[PBEsol] Co3Fe2Re3 (space group Pm, #6): density = 14.62 g/cm³, mean distance to the nearest neighbour = 2.479 Å, lattice constant a = 2.625 Å, lattice constant b = 4.145 Å, lattice constant c = 8.840 Å, β of the conventional cell = 90.01 °
[HSE06] ZnSiSbP (space group I212121): computed smallest direct gap = 1.110 eV, hole mass (harmonic mean over directions) = 0.205 m_e
[r²SCAN] BiCs6SbSe6 (space group R3m, #160): onset of strong absorption (10 per μm) = 2.770 eV, reflectance at 589 nm = 17.51 %, refractive index at 589 nm = 2.439, extinction coefficient at 589 nm = 0.003, refractive index at 193 nm = 1.843, extinction coefficient at 193 nm = 1.329
[r²SCAN] AlNbRu2 (space group Pm-3m, #221): density = 9.159 g/cm³, mean distance to the nearest neighbour = 2.654 Å, lattice constant a = 6.158 Å
[r²SCAN] BaMnOsO6 (space group P312), spins up-up-down (remark: doubtful): energy relative to the parallel start = -96.03 meV per Mn atom
[GW (G₀W₀@HSE06)] monoclinic Ba2BiO6Ta, +1.5% uniaxial strain along [001]: computed smallest direct gap = 3.758 eV, median energy of the optical transitions = 8.257 eV; vs experiment: Ba2BiO6Ta (R-3): band gap = 3.2 eV (film, 40 nm, optical absorption)
[r2SCAN+rVV10] Mo3S2Te6W (space group Imm2, #44), +1% biaxial strain in the (010) plane: volume = 24.5 Å³ per atom
[rVV10] Se3V2 (space group C2/m, #12): lowest optical phonon at the zone centre (negative if imaginary) = 72.76 cm⁻¹